PBE predicts that orthorhombic Li2B2Se5 [No. 63] has an incompressibility of 15 GPa.
r2SCAN gives ScTiNbB6 [P-6m2] an incompressibility of 252 GPa.
r²SCAN+rVV10 predicts that orthorhombic Ag2HgSnSe4 [No. 23] has an incompressibility of 29 GPa.
r2SCAN gives rhombohedral BiCuF6 [No. 148] an incompressibility of 18 GPa.
r2SCAN gives rhombohedral Ba2Si5N8 [No. 160] an incompressibility of 134 GPa.
r²SCAN+rVV10 gives cubic Ba2PtTe [No. 225] an incompressibility of 43 GPa.
r2SCAN gives rhombohedral MgS [No. 160] an incompressibility of 66 GPa. Experiment gives MgS (Fm-3m) a bulk modulus of 78.9 GPa.
r2SCAN predicts that cubic NbNi2Zn [No. 225] has an incompressibility of 196 GPa.
PBE predicts that monoclinic NaOH [No. 15] has an incompressibility of 16 GPa.
r2SCAN gives V2SiC [P63/mmc] an incompressibility of 220 GPa.
r2SCAN predicts that tetragonal Sr3Mn2O7 [No. 139] has an incompressibility of 154 GPa.
PBE gives double perovskite Sr2AlTaO6 [Fm-3m] an incompressibility of 169 GPa.
r²SCAN+rVV10 predicts that chalcopyrite TlAgTe2 (non-spin-polarized) has an incompressibility of 41 GPa.
PBE predicts that cubic TbRh2Zn [No. 225] has an incompressibility of 128 GPa.
r²SCAN+rVV10 gives brannerite CdV2O6 an incompressibility of 108 GPa.
r²SCAN+U predicts that NiMnO2(OH)2 [P21] has an incompressibility of 164 GPa.
r2SCAN predicts that monoclinic NaN3 has an incompressibility of 26 GPa. Experiment gives it a bulk modulus of 17.56 GPa (equation of state).
PBE predicts that MgAg2In [Fm-3m] has an incompressibility of 69 GPa.
r²SCAN+rVV10 predicts that cubic Pa3Ni3Sb4 [No. 220] (non-spin-polarized) has an incompressibility of 132 GPa.
r2SCAN gives hexagonal Ni2CoSe3 [No. 193] an incompressibility of 93 GPa.
r²SCAN+rVV10 gives trigonal Tl2In4O7 [No. 147] an incompressibility of 97 GPa.
r2SCAN predicts that orthorhombic Lu2Ni3 [No. 64] has an incompressibility of 119 GPa.
r²SCAN+U predicts that orthorhombic Mn11SiO24 [No. 47] has an incompressibility of 254 GPa.
r²SCAN+rVV10 gives trigonal SiCl [No. 164] an incompressibility of 26 GPa.
r2SCAN predicts that tetragonal NiTa2N2 [No. 139] has an incompressibility of 303 GPa.
r2SCAN gives ScVAs2Te2 [Imm2] an incompressibility of 64 GPa.
r2SCAN predicts that cubic Co3O4 has an incompressibility of 230 GPa. When it is measured, the bulk modulus is 190 GPa.
r2SCAN gives hexagonal Al3BC [No. 194] an incompressibility of 142 GPa.
r2SCAN predicts that orthorhombic W2RuB2 [No. 71] has an incompressibility of 344 GPa.
r2SCAN gives hexagonal Sc2Zr6In [No. 187] an incompressibility of 86 GPa.
PBE predicts that Lu2AlSi2 [Immm] has an incompressibility of 92 GPa.
PBE gives cubic LiH [No. 216] an incompressibility of 27 GPa. Experiment gives LiH (Fm-3m) a bulk modulus of 32.35 GPa (298 K, adiabatic).